Q: What does r2SCAN+rVV10 give for triclinic potassium cadmium telluride K16Cd8Te15 (space group P1, no. 1)?
A: The modulus of elasticity in shear is 7 GPa and the Young's modulus of elasticity is 18 GPa.

Task: estimate the r2SCAN meta-GGA result for hexagonal scandium rhenium carbide ScReC2 (space group P63/mmc, no. 194).
Answer: bulk modulus B 289 GPa

Task: estimate the DD-r2SCANH with spin-orbit coupling result for LiSr3AlAs2Se2 (space group P2/m).
Answer: bandgap difference (lowest direct − fundamental, DD-r2SCANH) 0.00 eV

In the lab, Hf3N4 (I-43d) shows a volume of 10.75 Å³/atom (diffraction).
Task: estimate the r2SCAN meta-GGA result for Hf3N4 (space group Pnma).
Answer: mean atomic volume 11.8 Å³/atom

Task: estimate the r2SCAN meta-GGA result for a (001)-oriented surface of triclinic Be8BiGe8P15 (space group P1, no. 1).
Answer: surface energy per unit area 0.88 J/m²

Q: What does r2SCAN meta-GGA give for HfZr3N2 (space group P-3m1)?
A: The formation energy from the elements is -1.35 eV per atom.

Q: What does r2SCAN+rVV10 give for TlInTeO6 (space group P321)?
A: The formation energy from the elements is -1.34 eV per atom.

Task: estimate the r2SCAN+rVV10 result for KYZn4P4 (space group P-3m1).
Answer: formation energy from the elements -0.73 eV per atom

Q: What does r2SCAN meta-GGA give for monoclinic CaS5Si2 (space group C2/m, no. 12)?
A: The formation energy from the elements is -1.11 eV per atom.

Q: What does r2SCAN+rVV10 give for trigonal indium telluride In8Te (space group P-3m1, no. 164)?
A: The density ρ is 6.94 g/cc, the cohesive energy (E_coh) is 2.68 eV per atom and the N(EF) is 0.39 per eV per atom.

Q: What does r2SCAN meta-GGA give for Al3BO6 (space group Pnma)?
A: The total magnetic moment per atom is 0.00 μB/atom.

Q: What does r2SCAN meta-GGA give for tetragonal intermetallic TaNiPt2 (space group I4/mmm, no. 139)?
A: The density ρ is 18.06 g/cc, the decomposition energy (negative if stable) is 12 meV per atom, the cohesive energy (E_coh) is 6.68 eV per atom and the N(EF) is 0.39 per eV per atom.